Computed values

When GaAl3N4 (P3m1) (-0.8% [0001] uniaxial strain) is calculated with PBEsol, the theoretical lowest direct band-gap energy E_dir is 3.373 eV. When Al0.75Ga0.25N (alloy, wurtzite, P63mc) is measured, the band gap is 5.25 eV (film, 300 K, deep-UV photoluminescence).
We ran PBE+D3 on InGa3TeSe3 (P3m1) (-0.75% biaxial strain in the (0001) plane) and found that its theoretical lowest direct band-gap energy E_dir is 0.521 eV.
We ran GW (G0W0 from PBE) on TiSn2S4Se2 (P-3m1) (remark: doubtful: the step to a band edge, which was taken from another method's bands, may not hold here) and found that its theoretical lowest direct band-gap energy E_dir is 1.487 eV.
When Na2In2S3 (C2/m) (+1.6% equibiaxial strain in (010), other strain components zero) is calculated with PBE0@PBE, the theoretical lowest direct band-gap energy E_dir is 2.721 eV.
When B20 ruthenium monosilicide (pressure: 1.5 GPa) is calculated with PBEsol0 (remark: doubtful: the step to a band edge, which was taken from another method's bands, may not hold here), the theoretical lowest direct band-gap energy E_dir is 1.460 eV. Measurements on RuSi (P213) at ambient pressure find a band gap of 0.26 eV (electrical transport).
We ran rSCAN on BaMgZrTiO6 (F-43m) and found that its theoretical lowest direct band-gap energy E_dir is 2.180 eV.
We ran HSE06 on HgTe (P3221) and found that its theoretical lowest direct band-gap energy E_dir is 1.293 eV. As measured, HgTe (zincblende, F-43m) has a band gap of 0.0 eV (298 K, zero-gap, direct).
We ran r2SCAN on MgZnO2 (R3m) ((0001)-plane biaxial strain: -4.5%) and found that its theoretical lowest direct band-gap energy E_dir is 2.174 eV. When MgZnO2 (alloy, P63mc) is measured, the band gap is 4.5 eV (film).
We ran HSE06 on AlBP2 (P3m1) and found that its theoretical lowest direct band-gap energy E_dir is 2.109 eV.
We ran HSE06@PBE on GeSi5 (P3m1) ((0001)-plane biaxial strain: +0.75%) and found that its theoretical lowest direct band-gap energy E_dir is 1.954 eV.
We ran HSEsol on MgTiO3 (magnesium titanate) (P4mm) (pressure: 10 GPa) and found that its theoretical lowest direct band-gap energy E_dir is 4.828 eV. Experimentally, MgTiO3 (R-3) at ambient pressure has a band gap of 3.7 eV (298 K).
When wurtzite GaAs (P63mc) is calculated with PBEsol, the theoretical lowest direct band-gap energy E_dir is 0.422 eV. In the lab, GaAs (zincblende, F-43m) shows a band gap of 1.5 eV.
We ran PBEsol on a freestanding sheet of HfPtSe4 and found that its theoretical lowest direct band-gap energy E_dir is 0.927 eV.
We ran PBE0@PBE on In3Al5N8 (P3m1) (sheared by +2.25% between the [1-100] and [0001] axes) and found that its theoretical lowest direct band-gap energy E_dir is 2.111 eV.
We ran r2SCAN on a freestanding sheet of PbHgSe2 (ε_biax = +1.5% in plane) and found that its theoretical lowest direct band-gap energy E_dir is 0.464 eV.
We ran LDA on zinc-blende aluminum phosphide (F-43m) and found that its theoretical lowest direct band-gap energy E_dir is 3.233 eV. As measured, it has a smallest direct gap of 3.62 eV (experimental value from Madelung's handbook).